Computed values

Q: What does PBEsol give for tetragonal CdZn$_{2}$S$_{2}$Se (space group I$\bar{4}$m2) (uniaxial strain ε = -1% along [100])?
A: The c-axis length is 17.06 Å, the D$_{calc}$ is 4.866 g/cm³, the mean NN distance is 2.384 Å, the min. Zn–1NN distance is 2.338 Å, the longest Zn bond length in the first coordination shell is 2.433 Å and the average strain perpendicular to the loading direction is 0.319 %.

Task: estimate the r²SCAN result for rhombohedral InScO$_{3}$ (space group R$\bar{3}$c).
Answer: calculated bandgap energy 2.56 eV

Task: estimate the PBE result for rhombohedral WTiC (space group R3m).
Answer: DOS within ~0.2 eV of E$_{F}$ 0.707 states/eV per atom, average v$_{F}$ 2.582 10⁵ m/s, Drude ħω_p (rms average over x, y and z) 3.030 eV, unscreened plasma energy in the basal plane 2.923 eV, intraband plasma frequency ω$_{p}$ (E ∥ c) 3.233 eV and ρ$_{0λ}$ averaged over transport directions 14.25 10⁻¹⁶ Ω m²

Q: What does MACE-MPA-0 (machine-learned potential) give for cubic perovskite RbPbBr$_{3}$?
A: The V/N is 43.1 Å³ per atom.

Task: estimate the PBE result for hexagonal CsRbMg$_{2}$I$_{6}$ (space group P$\bar{6}$m2).
Answer: V/N 42.9 Å³ per atom

Task: estimate the PBE result for orthorhombic molybdenum rhenium sulfide (Mo3ReS8) (space group #44) (remark: doubtful: it includes the strain energy of another functional's geometry).
Answer: enthalpy of formation -0.76 eV atom⁻¹

Q: What does LDA give for AlBNP (space group P-6m2) (+1.5% shear strain between [1-100] and [11-20])?
A: The lowest zone-centre optic mode frequency (negative when imaginary) is 48.79 cm⁻¹.

Task: estimate the PBE+D3(BJ) result for NbMoS4 (space group P-6m2) (-0.75% uniaxial strain along [11-20]).
Answer: calculated bandgap energy 0.00 eV

Q: What does PBE+D3(BJ)+SOC give for a 2D sheet of Sb$_{2}$SeTe$_{2}$ (-1% uniaxial strain along the shortest lattice vector) (remark: doubtful)?
A: The valence band maximum below the vacuum level is 5.30 eV.

Task: estimate the BLYP result for tetragonal ordered CdS$_{0.5}$Se$_{0.5}$ (space group P$\bar{4}$m2).
Answer: calculated bandgap energy 0.76 eV

Q: What does PBE give for TiVWGe6 (space group P2) (+2.4% uniaxial strain along [010])?
A: The longest Ti bond length in the first coordination shell is 2.846 Å and the average strain perpendicular to the loading direction is -0.430 %.

Task: estimate the PBE result for CsW2O6 (space group Fd-3m) (+2% biaxial strain in the (001) plane).
Answer: D$_{calc}$ 6.783 g/cm³, mean NN distance 2.101 Å, min. Cs–1NN distance 3.254 Å, longest Cs bond length in the first coordination shell 3.386 Å and lattice strain perpendicular to the (001) planes -1.444 %

Task: estimate the SevenNet-l3i5 (machine-learned potential) result for hexagonal Zr$_{5}$AuSn$_{3}$ (space group P6$_{3}$/mcm) (remark: without LO-TO splitting).
Answer: top zone-centre optical mode 200 cm⁻¹

Task: estimate the r²SCAN result for orthorhombic PbSnSe$_{2}$ (space group Pmm2) (constrained to the PbSnS$_{2}$ lattice).
Answer: lowest zone-centre optic mode frequency (negative when imaginary) -26.84 cm⁻¹

Q: What does PBE give for tetragonal Bi (space group P4/nmm) (external pressure of 3 GPa)?
A: The lattice constant a is 4.498 Å, the c-axis length is 3.253 Å, the D$_{calc}$ is 10.54 g/cm³, the mean NN distance is 3.222 Å, the min. Bi–1NN distance is 3.222 Å and the longest Bi bond length in the first coordination shell is 3.253 Å.
In experiments on Bi (rhombohedral, R-3m) at ambient pressure, the density is 9.8 g/cm³ (298 K).

Task: estimate the LDA result for monoclinic H$_{2}$InFeO$_{4}$ (space group Pm) (remark: doubtful).
Answer: directionally averaged hole effective mass (harmonic mean) 3.258 m0

Task: estimate the PBEsol result for CsCl-type RbI ((001) plane strained biaxially by -2%).
Answer: D$_{calc}$ 4.418 g/cm³, mean NN distance 3.730 Å, min. Rb–1NN distance 3.730 Å, longest Rb bond length in the first coordination shell 3.730 Å and lattice strain perpendicular to the (001) planes 0.835 %
In experiments on unstrained RbI (cubic, Fm-3m), the density is 3.551 g/cm³ (single crystal, 300 K).

Task: estimate the LDA result for GaScN2 (space group P3m1).
Answer: calculated bandgap energy 0.84 eV

Task: estimate the PBE result for LuTaO4 (space group P-4m2) (at 10 GPa).
Answer: V/N 10.9 Å³ per atom
Measurements on LuTaO4 (P2/c) at ambient pressure find a volume of 11.92 Å³/atom (diffraction).

Task: estimate the r²SCAN result for cubic TaRh$_{3}$ (space group Pm$\bar{3}$m) (constrained to the TaCo$_{3}$ lattice).
Answer: DOS within ~0.2 eV of E$_{F}$ 0.358 states/eV per atom and average v$_{F}$ 7.392 10⁵ m/s

Task: estimate the PBEsol result for PbVGe2 (space group P3m1) (remark: doubtful).
Answer: DOS within ~0.4 eV of E$_{F}$ 0.659 states/eV per atom, spin polarization around the Fermi energy 25.60 % and maximum site-projected spin moment 2.073 μ_B

Task: estimate the PBE result for orthorhombic Ge$_{2}$Si (space group Imm2) (external pressure of 2 GPa).
Answer: directionally averaged hole effective mass (harmonic mean) 0.108 m0

Q: What does PET-OMat-S (machine-learned potential) give for trigonal Hg$_{2}$SnS$_{3}$ (space group P$\bar{3}$m1)?
A: The C44 is 9.48 GPa, the Poisson's ratio (Voigt–Reuss–Hill average) is 0.403, the polycrystalline P-wave velocity is 3.186 km s⁻¹, the polycrystalline transverse sound velocity is 1.282 km s⁻¹ and the Debye temperature Θ$_{D}$ from the average sound velocity is 153.0 K.

Q: What does GLLB-SC give for a sheet of niobium molybdenum rhenium sulfide (NbMo2ReS8) (+2% biaxial strain in its plane)?
A: The calculated bandgap energy is 1.26 eV.

Q: What does HSE06@PBE give for InGaO3 (space group R32) (-1.5% biaxial strain in the (10-10) plane)?
A: The calculated smallest direct gap is 3.137 eV.
In the lab, unstrained InGaO3 (β-Ga2O3 type, C2/m) shows a band gap of 3.3 eV (approximate).

Task: estimate the AM05 result for Hg3S2Se (space group P-3m1) (remark: doubtful).
Answer: density of states at the Fermi level 0.453 states/eV per atom

Task: estimate the AM05 result for cubic HfSiO$_{4}$ (space group F$\bar{4}$3m).
Answer: V/N 23.0 Å³ per atom
Measurements on HfSiO4 (I41/amd) find a volume of 10.73 Å³/atom (diffraction).

Q: What does r²SCAN give for orthorhombic KBiRu$_{2}$O$_{6}$ (space group Imm2) (uniaxial strain ε = -3% along [001])?
A: The lattice constant a is 5.650 Å, the b is 7.794 Å, the c-axis length is 5.464 Å, the D$_{calc}$ is 7.539 g/cm³, the mean NN distance is 2.068 Å and the min. K–1NN distance is 2.464 Å.

Q: What does PBEsol give for Heusler Co$_{2}$MnGa (space group Fm$\bar{3}$m)?
A: The bulk modulus K is 219 GPa.

Q: What does PET-MAD-S 1.6 (machine-learned potential) give for orthorhombic LuZrNbAl (space group Pmm2)?
A: The enthalpy of formation is -0.10 eV atom⁻¹.

Q: What does r²SCAN give for Li2TaNbO6 (space group C2) (+2% biaxial strain in the (100) plane) (remark: doubtful)?
A: The directionally averaged hole effective mass (harmonic mean) is 1.551 m0.

Q: What does PBEsol give for trigonal In$_{2}$AlP$_{2}$As (space group P3m1) (constrained to the In$_{2}$GaP$_{2}$As lattice)?
A: The bulk modulus K is 68 GPa.